Q: What does PBEsol give for Ti on the Y site (Ti_Y) (site 1 of 2) in La₃YO₆ in R-3 (sublattice concentration 1/4)?
A: The net magnetic moment of the simulation cell (spin only) is 1 μ_B and the largest local magnetic moment (spin contribution) is 0.558 μ_B.

Q: What does PBEsol give for the (110) surface of TiNiAg in I4mm (8.9 Å film)?
A: The surface energy γ is 1.77 J/m².

Task: estimate the HSE06 result for the (010) surface of V2CuGa in P21/m (4.7 Å film) (remark: doubtful: it includes the strain energy of another functional's geometry).
Answer: surface energy γ 2.07 J/m²

Task: estimate the HSE06 result for a neutral S-on-Se antisite defect (S_Se) in a sheet of SnSSe (supercell of 24 atoms).
Answer: valence band maximum below the vacuum level 6.98 eV

Q: What does r2SCAN+D3(BJ)-ATM give for the (010) surface of ScHfAg in Pnma (9.5 Å film)?
A: The electronic DOS in a window of about ±0.2 eV centered on the Fermi energy is 1.004 states/eV per atom.

Task: estimate the r2SCAN result for PbSn₂CdTe₄ in Pmmm.
Answer: calculated bandgap 0.00 eV

Task: estimate the AM05 result for Zn substituting for Au (site 1 of 3) in Mg4YAu5 in P4/mmm (1 in 20) (remark: doubtful: it includes the strain energy of another functional's geometry).
Answer: substitution energy E_sub 0.90 eV

Task: estimate the PET-OMat-S (machine-learned potential) result for Sc5Zn4Al in P4/mmm.
Answer: second-order elastic constant C44 68.15 GPa, Poisson's ratio (Hill) 0.273, longitudinal wave velocity of the polycrystalline aggregate 5.306 km/s, transverse wave speed cT in a polycrystalline solid 2.964 km/s and elastic Debye temperature θD 368.4 K

Q: What does HSE06 give for a neutral Ni vacancy (V_Ni) (8-fold site) in YNi₄Ga₆ in P-6m2 (pure-element reservoirs, 33-atom supercell) (remark: doubtful: it includes the strain energy of another functional's geometry)?
A: The E_form is 1.28 eV.

Q: What does PBEsol give for a neutral Ge vacancy (V_Ge) (6-fold site) in ZrTiGe₂O₈ in Cm (supercell of 36 atoms)?
A: The mean radial shift ⟨Δr⟩ of the defect's first neighbours (negative if inward) is 0.072 Å and the maximum host-atom displacement Δr_max is 0.562 Å.

Q: What does r2SCAN give for MgYPd₄Pb₂ in C2/m?
A: The volume per atom is 19.0 Å^3/atom.

Q: What does r2SCAN+D3(BJ)+SOC give for the (0 0 1) facet of HfZr₂C₃ in I4/mmm (13.9 Å thick film)?
A: The surface energy γ is 2.01 J/m².

Q: What does HSE06 give for Zn substituting for In in Au4InSn2 in Pbam (1 in 4) (remark: doubtful: it relaxed to a cell whose proportions differ from the given one's by over 8%)?
A: The electronic DOS in a window of about ±0.4 eV centered on the Fermi energy is 0.270 states/eV per atom.

As measured, undoped LaZrNO2 (Pnma) has a band gap of 2.8 eV.
Q: What does DD-PBE0 give for a neutral O vacancy (V_O) in perovskite LaZrNO₂ (supercell of 40 atoms)?
A: The calculated largest gap near EF is 1.484 eV and the calculated ε(lowest unoccupied) − ε(highest occupied) is 0.874 eV.

Q: What does LDA+SOC give for a sheet of YSiTe3 in P-31m (2 layers)?
A: The valence band maximum below the vacuum level is 5.55 eV.

Task: estimate the PBEsol result for a neutral Si vacancy (V_Si) (site 5 of 5) in TiCo₂NiSi₅ in P3m1 (pure-element reservoirs, 36-atom supercell).
Answer: E_form 3.03 eV

Task: estimate the HSE06 result for CaIn₃Bi₂ in C2/c (remark: doubtful: it includes the strain energy of another functional's geometry).
Answer: formation energy -0.24 eV atom⁻¹

Task: estimate the r2SCAN+D3(BJ)+SOC result for ScAuSn in P-62m.
Answer: calculated bandgap 0.00 eV

Task: estimate the HSE06 result for Ag on the Rh site (Ag_Rh) (11-fold site) in ZrRh₅Si in P4/mmm (sublattice concentration 1/20).
Answer: electronic DOS in a window of about ±0.4 eV centered on the Fermi energy 0.524 states/eV per atom

Q: What does r2SCAN give for La on the Ti site (La_Ti) (7-fold site) in Ti₅Se₄ in I4/m (dopant: La, 10%)?
A: The electronic DOS in a window of about ±0.4 eV centered on the Fermi energy is 0.707 states/eV per atom.

Task: estimate the HSE06 result for a neutral Zr vacancy (V_Zr) in ZrAg₂In in Fm-3m (pure-element reservoirs, 32-atom supercell) (remark: doubtful: it includes the strain energy of another functional's geometry).
Answer: E_form 0.24 eV

Task: estimate the SCAN result for a neutral Fe-on-Pt antisite in Zr2FePtSb2 in I-42d (24-atom cell).
Answer: largest local magnetic moment (spin contribution) 1.735 μ_B

Task: estimate the PBEsol result for the (11-20) facet of ordered BaSe₀.₅Te₀.₅ in R-3m (19.0 Å thick film).
Answer: CBM depth below vacuum 2.62 eV

Q: What does DD-PBE0 give for Mg₂CdZnO₄ in Pm?
A: The calculated largest gap near EF is 3.681 eV and the calculated ε(lowest unoccupied) − ε(highest occupied) is 3.681 eV.

Task: estimate the r2SCAN+SOC result for the (10-10) facet of Y₂IrGa₃ in P6₃/mmc (14.1 Å thick film).
Answer: electronic DOS in a window of about ±0.2 eV centered on the Fermi energy 0.431 states/eV per atom

Q: What does r2SCAN give for Li on the Ni site (Li_Ni) in Ni₂GeO₄ in Fd-3m (sublattice concentration 1/8)?
A: The substitution energy E_sub is -1.08 eV.

Task: estimate the r2SCAN result for the (11-20) surface of La2Ni2AsP in P-6m2 (8.1 Å film).
Answer: electronic DOS in a window of about ±0.2 eV centered on the Fermi energy 0.268 states/eV per atom

Q: What does MACE-MPA-0 (machine-learned potential) give for MnRe3Al2 in Amm2?
A: The transverse wave speed cT in a polycrystalline solid is 2.868 km/s and the elastic Debye temperature θD is 396.8 K.

Task: estimate the rev-vdW-DF2 result for a freestanding sheet of Mg₂VBr₆ in C2/m (2 monolayers).
Answer: valence band maximum below the vacuum level 4.89 eV

Q: What does optB88-vdW give for Cs₃Rb₂AuBi₂ in R-3m (remark: doubtful: it includes the strain energy of another functional's geometry)?
A: The formation energy is -0.50 eV atom⁻¹.

Q: What does SevenNet-0 (machine-learned potential) give for a neutral In-on-La antisite in La2Pd4InAl3 in C222 (30-atom cell, from the pure elements) (remark: doubtful: it relaxed to a cell whose proportions differ from the given one's by over 8%)?
A: The E_form is 1.87 eV.

Q: What does HSE06 give for the (0 1 0) facet of AgCuGeSe₃ in Cc (18.1 Å thick film)?
A: The calculated min. direct gap is 0.812 eV.